Computed values

ZrTi3N4 (Cmmm, #65) / r2SCAN meta-GGA / atomic volume 10 A^3/atom
Sc5ZrN4 (C2/m) / r2SCAN meta-GGA / atomic volume 14 A^3/atom
GaCr4Te8 (F-43m, #216) / r2SCAN meta-GGA / atomic volume 28 A^3/atom
Pd2SnAs (P21/c) / r2SCAN+rVV10 / atomic volume 18 A^3/atom
NdCu6In6 (Immm, #71) / r2SCAN meta-GGA / atomic volume 18 A^3/atom
Ba3Ir2O7 (I4/mmm, #139) / r2SCAN meta-GGA / atomic volume 14 A^3/atom
eta6-Cu5Sn4 (C2, #5) / r2SCAN+rVV10 / atomic volume 17 A^3/atom
La4Zn2N (C2/m) / r2SCAN meta-GGA / atomic volume 26 A^3/atom
FeNiPt6 (P4/mmm, #123) / r2SCAN meta-GGA / atomic volume 14 A^3/atom
HfVO4 (P2/c, #13) / r2SCANh / atomic volume 10 A^3/atom
Li5Hg2Sn (I4/mmm, #139) / r2SCAN+rVV10 / atomic volume 18 A^3/atom
C14 Laves phase BaMg2 / r2SCAN meta-GGA / atomic volume 34 A^3/atom [experiment: volume 34.04 Å³/atom (293 K, diffraction)]